Calculated properties

compound; symmetry; system; theory; remark; computed band gap [eV]; expt.
tetragonal RbCuCrTe₂; I4̄m2, #119; -; DFT-r2SCAN; -; 0.00; -
hexagonal neptunium(III) bromide; P6₃/m, #176; -; DFT-HSE06; -; 3.31; -
tetragonal Co₇Ir; P4/mmm, #123; -; MGGAC; -; 0.00; -
C; I4/mmm; -; DFT (LDA); -; 0.00; C (diamond, Fd-3m): band gap = 5.45 eV (298 K)
defect chalcopyrite mercury gallium sulfide; -; -; PBE0@PBE; -; 3.29; band gap = 2.84 eV (defect chalcopyrite, 298 K)
tetragonal Ca₂CuInO₃S; P4/nmm, #129; same cell size and shape as Sr₂CuInO₃S; DFT-PBEsol; doubtful: the gap is so narrow that the bands may be crossed or inverted; 0.10; -
monoclinic BiIn₂ScTe₆; Cm, #8; -; HSE06+D3(BJ); -; 0.59; -
tetragonal IrMn₈; I4/mmm, #139; -; DFT (LDA); "not the ground state; doubtful"; 0.00; -
titanium(III) oxide chloride; -; freestanding sheet; DFT (LDA); -; 0.00; -
hexagonal titanium monosulphide; P6̄m2, #187; (112̄0) biaxial strain, ε_∥ = +2.4%, ε_⊥ = 0; DFT-PBEsol; -; 0.00; -
rhombohedral YAl₃B₄O₁₂; R32, #155; pressure: 16 GPa; DD-r2SCANH; -; 9.30; YAl3B4O12 (R32) at ambient pressure: optical gap = 7.5 eV (ultraviolet transmission cutoff)
monoclinic CaGe₂O₅; -; biaxial ε_∥ = +2.4%, (100) plane; DFT-HSE06; -; 4.07; -